First-principles data

[HSE06] gurimite (barium orthovanadate): calculated smallest valence-to-conduction band separation at the same k-point = 5.57 eV, calculated E_gap with SO coupling = 5.38 eV; vs measured: band gap = 3.8 eV (powder, diffuse reflectance), optical gap = 4.0 eV (rhombohedral, fundamental absorption boundary, optical absorption)
[HSE06] NiMnP2O7 [C2]: largest local moment = 4.24 μB, saturation magnetization = 0.00 T, energy change from FM to the most stable non-FM ordering = -2 meV per magnetic atom
[r²SCAN+rVV10] In3AlO6 [R-3]: ΔH_f = -2.25 eV atom⁻¹
[r²SCAN+DMFT at 600 K with a fixed double counting] Ti4MnBi2 [I4/mcm], double counting: fixed, kelvin: 600: share of the density of states projected onto magnetic ions at the poorer gap edge in dynamical mean-field theory (0 if there is no gap or a wide band sets it) = 0.00 %
[r²SCAN] K2ZnGeS4 [I-4]: donor level depth E_C − E_D (hydrogenic model) = 97.7 meV, hydrogenic donor radius = 8.4 Å, static dielectric constant for point-charge screening = 9.3
[r²SCAN] double perovskite La2NiPtO6 (011) (remark: may be polar): E_surf = 1.72 J/m2
[r²SCAN] Zr3SnO8 [Cmmm]: volumetric mass density = 5.67 g/cc, decomposition energy (negative if stable) = 66 meV atom⁻¹, cohesive energy per atom = 6.77 eV atom⁻¹
[r²SCAN] TiZnAl2 (111) [P4/mmm]: E_surf = 1.65 J/m2
[r²SCAN+rVV10] Hf3Al3C5 [P63/mmc]: mean atomic volume = 11.8 Å³ per atom
[HSE06+D3] Tl2ZrSeS2 [P21/m]: calculated smallest valence-to-conduction band separation at the same k-point = 1.06 eV, calculated E_gap with SO coupling = 1.04 eV, volumetric mass density = 7.09 g/cc, decomposition energy (negative if stable) = -8 meV atom⁻¹
[B3LYP] Au31GaS16 [R-3m], non-spin-polarized: ΔH_f = -0.27 eV atom⁻¹
[r²SCAN+rVV10] La6Sn3O2 [I4/mmm]: elongation of the equilibrium crystal shape = 1, flatness of the crystal's equilibrium form = 1.326, percentage area of the main crystallographic form in the equilibrium habit = 33 %, surface energy weighted by Wulff facet area fractions = 0.88 J/m2, 5 nm particle formation energy = -1.518 eV atom⁻¹, ECS sphericity = 0.92
[r²SCAN] Cu2ZnSiSe2S2 [C2]: volumetric mass density = 4.72 g/cc, decomposition energy (negative if stable) = 9 meV atom⁻¹, cohesive energy per atom = 3.69 eV atom⁻¹
[r²SCAN+rVV10] Ba3SrMg2Si4O14 [Cm]: energy of the next band above the CBM at the same k-point, relative to the CBM = 1.09 eV, smallest energy separation to the next band among states near the valence band maximum = 0.00 eV, hole effective mass in the lightest direction = 3.32 m_e, m_h* along the heaviest direction = 26.63 m_e, abs(E_v↑ − E_v↓) = 0.00 eV, VB1–VB2 splitting at the VBM = 0.06 eV
[MS2] Ta2Nb3 [Fmmm]: volumetric mass density = 12.01 g/cc, total density of states (TDOS) at E_F = 1.38 per eV per atom
[HSE06] cubic bismuth stannate: ΔH_f = -1.42 eV atom⁻¹
[r²SCAN] Zr3Al3C [Fd-3m], F_i: binding energy for single-F insertion = 3.43 eV, change in cell volume induced by one extra fluorine atom = 1.4 Å³, total magnetic moment of the cell with one extra F atom relative to the pristine cell = 0.00 μB
[r²SCAN] BaTiN2 [P4/nmm], Vac_N^{×}: total magnetic moment change ΔM upon vacancy formation = 0.00 μB
[r²SCAN+U+rVV10] Cs2NaMoCl6 double perovskite (111): ionization potential = 5.11 eV
[r²SCAN+rVV10] Tl2Hg5Te8 (100) [I-4m2]: E_surf = 0.29 J/m2
[PBEsol-1/2 on Ag 4d and Se 4p] Ag3InGa2Se6 [I-4], shells: Ag 4d Se 4p: E_g,dir − E_g (PBEsol-1/2, Ag 4d and Se 4p corrected) = 0.00 eV
[HSE06] BaV8O16 [P-1]: ΔH_f = -2.72 eV atom⁻¹
[r²SCAN+rVV10] Rh2CuSb [Fm-3m] (remark: the magnetic order is undecided): largest local moment = 0.10 μB, saturation magnetization = 0.04 T, absolute spin polarisation at the Fermi level = 27 %, energy change from FM to the most stable non-FM ordering = 1 meV per magnetic atom
[r²SCAN] RhAs2 [P21/c]: net magnetization = 0.00 Bohr magnetons per atom
[r²SCAN] GdCl3 [Cmcm]: bulk modulus K = 22 GPa
[r²SCAN+rVV10] Ge2Te2Se [Cmc21]: mean atomic volume = 26.1 Å³ per atom
[r²SCAN] Ca5Ge3O [I4/mcm]: mean atomic volume = 24.5 Å³ per atom
[the study of a defect (r²SCAN, against HSE06's band edges)] wurtzite indium phosphide [P63mc], Si_P: formation energy of the defect with the Fermi level at mid-gap, under growth conditions that favour it = 0.98 eV
[r²SCAN] Ba3Sn2 [R-3], (0001) surface: work function = 2.20 eV
[r²SCAN] InSiSe3 [R-3]: net magnetization = 0.00 Bohr magnetons per atom
[the study of a defect (r²SCAN, against HSE06's band edges)] CdZnSi2P4 [I-4], N_i: formation energy of the defect with the Fermi level at mid-gap, under growth conditions that favour it = 3.11 eV, interstitial formation energy at mid-gap (elemental reference) = 1.28 eV
[HSE06] MgAl2SiN4 [Pmn21]: calculated smallest valence-to-conduction band separation at the same k-point = 5.82 eV